Simulation summary

TiPdCoGa (F-43m); MACE-MPA-0 (machine-learned potential); volume: 13.8 Å³/atom
Sr₂CN₂BrI (Cm); GW (G₀W₀@r2SCAN); computed smallest direct gap: 6.385 eV
MgZn₅CdS₇ (Cm); DFT (r2SCAN) (remark: without LO-TO splitting); highest zone-center phonon: 377 cm-1
Li₂BrClF₈ (P-4); r2SCAN+D3(BJ)-ATM (remark: doubtful: it relaxed to a cell whose proportions differ from the given one's by over 8%); electron effective mass: 3.19 m_e
Zn₄SSe₂Te (I-42m), [001] axis strained by -3%, remaining dimensions unchanged; DFT (r2SCAN); lowest optical phonon at the zone centre (negative if imaginary): 68.68 cm⁻¹; mean electronic relative permittivity: 6.577; long-wavelength refractive index (mean over directions): 2.565
CsHS (P2₁/m); HSE12; computed smallest direct gap: 4.569 eV
zinc-blende CdSe; revM06; computed band gap: 2.82 eV [experiment: band gap 1.7 eV (sphalerite, 300 K, direct)]
CaAl2Se4 (Cccm); MACE-MPA-0 (machine-learned potential); formation energy: -1.22 eV/atom
WRu₄Al₃ (Pmmm); DFT (PBEsol); computed band gap: 0.00 eV
WZ InP, sheared by +4.5% between the [11-20] and [0001] axes; r2SCAN+D3(BJ); computed smallest direct gap: 1.085 eV [experiment: InP (P63mc): band gap 1.42 eV (nanostructure, 300 K, photoluminescence)]
In₂GaAsSb₂ (P3m1), (0001) biaxial strain, ε = +1.5%; SG4; energy relative to the unstrained cell: 3.940 meV/atom; mean in-plane stress, positive in tension: 1.410 GPa
SrCdO₂ (R-3m); PBEsol+D3(BJ); electron effective mass: 0.25 m_e
2H-ScCuO₂, [0001] axis strained by +2%, remaining dimensions unchanged; DFT (r2SCAN); mean distance to the nearest neighbour: 1.920 Å; shortest distance from O to its first shell of neighbours: 1.850 Å; longest distance from O to its first shell of neighbours: 1.850 Å
rhombohedral KNbO3 (R3m), +2% biaxial strain in the (11-20) plane; QSGW; computed band gap: 4.93 eV
Mo₆AgNi (Pm-3); DFT (PBEsol); longitudinal speed of sound in a polycrystal: 5.965 km/s; transverse speed of sound in a polycrystal: 2.887 km/s; elastic Debye temperature: 393.3 K
Hf2RhNi (P4/mmm); PET-OMat-S (machine-learned potential); bulk modulus: 159 GPa